Simulation summary

Al₄SiGe₃P₄ (Cm) / PBEsol / empirically estimated Vickers hardness 7.050 GPa / longitudinal wave velocity of the polycrystalline aggregate 6.769 km s⁻¹ / polycrystalline transverse sound velocity 3.860 km s⁻¹ / elastic Debye temperature θ_D 462.2 K
Nb₂Se₅ (Fdd2) / r2SCAN (remark: doubtful: this method may have relaxed the cell to another structure than the given one) / electron band mass 2.27 mₑ
TiGeSi₂O₈ (Immm) / HSE06 / computed bandgap energy 3.5 eV
CdSn4Te5 (I4/mmm) / r2SCAN / density of states within about 0.2 eV of the Fermi energy 0.094 states/eV per atom
SrHgSn (P6₃mc) / PET-MAD-S 1.6 (machine-learned potential) / minimum optical phonon frequency ω_min at the Γ point (imaginary modes negative) 52.14 cm⁻¹
titanium orthosilicate (Cmmm) / r2SCAN / cell volume per atom 9 Å³ per atom
PtAu2 (C2/m), -1.2% uniaxial strain along [100] / r2SCAN (remark: doubtful) / E_strain 0.542 meV atom⁻¹
LT-zirconium molybdate, +2% strain along the [001] axis, no transverse cell relaxation / r2SCAN / static relative permittivity 12
CrMn₂Ni (P4/mmm), uniaxial strain ε = +1.5% along [100] / LAK / density of states within about 0.2 eV of the Fermi energy 1.136 states/eV per atom / ⟨v_F⟩ 2.027 10⁵ m/s / DOS spin polarization near E_F 4.25 % / max. atomic spin moment m_s 3.615 μB
BaScSiF (P4/nmm), -1.5% biaxial strain in the (100) plane / HISS / minimum optical phonon frequency ω_min at the Γ point (imaginary modes negative) 65.58 cm⁻¹
Na₂GeBr₄ (Cmmm) / HSE06 / enthalpy of formation -1.3 eV per atom
NaAgF4 (I4/mcm) / PET-MAD-S 1.6 (machine-learned potential) / cell volume per atom 13 Å³ per atom [lab value: volume = 13.50 Å³/atom (diffraction)]